Computed values

Ag1 Be35 O36 (Cm) by r2SCAN (remark: the magnetic order is undecided) → net spin moment 0.01 μB per atom
Co4 Ga1 Mn3 (Imm2) by r2SCAN → net spin moment 1.25 μB per atom
ordered HgTe0.2Se0.8 (I-4m2) by r2SCAN → net spin moment 0.00 μB per atom
InGa2Sb3 (Cc) by r²SCAN+rVV10 → net spin moment 0.00 μB per atom
trigonal Na4Ti5O12 by r²SCAN+rVV10 → net spin moment 0.00 μB per atom
Mg7 Mo16 O32 Rh1 (I-42m) by r²SCAN+U → net spin moment 0.00 μB per atom
B2 Co1 Ir5 Sc2 (P4/mbm) by r2SCAN → net spin moment 0.05 μB per atom [experimental value: saturation moment per atom 0.12 μB (polycrystal, Faraday balance)]
As1 Rh1 Se1 (P2_13) by r²SCAN+rVV10 → net spin moment 0.00 μB per atom
C64 Mg1 O64 Ru15 (C2/m) by r²SCAN+rVV10 → net spin moment 0.00 μB per atom
ordered Mg0.75Hg0.25O (Pmn2_1) by HSE06 → net spin moment 0.00 μB per atom
Bi2 Pd5 (C2/m) by r²SCAN+rVV10 → net spin moment 0.00 μB per atom
Ag16 O32 Si7 Ti1 Zn8 (P1) by r²SCANh → net spin moment 0.00 μB per atom